{"formula": "CuGaO2", "sg": "Pna21", "case": "-1.6% biaxial strain in the (010) plane", "xc": "r2SCAN", "calculated band gap [eV]": 0.21, "experiment": "unstrained CuGaO2 (Pna21): band gap = 1.47 eV (powder, diffuse reflectance absorption edge)"}
{"formula": "Co3BSn", "sg": "Pm-3m, #221", "xc": "MACE-MPA-0 (machine-learned potential)", "shear modulus (Hill average) [GPa]": 81.33, "Young's modulus (Hill average) [GPa]": 212.4, "elastic constant C11 [GPa]": 350.4, "elastic constant C12 [GPa]": 98.34, "elastic constant C44 [GPa]": 60.21, "Poisson's ratio (Hill average)": 0.306}
{"formula": "RuCoCuAl", "sg": "P4mm, #99", "xc": "r2SCAN", "bulk modulus [GPa]": 195}
{"formula": "BiN2F5", "sg": "Immm, #71", "case": "(100) plane strained biaxially by +1.5%", "xc": "HSE06+D3", "longest distance from Bi to its first shell of neighbours [Å]": 2.134, "strain normal to the (100) plane [%]": -0.080}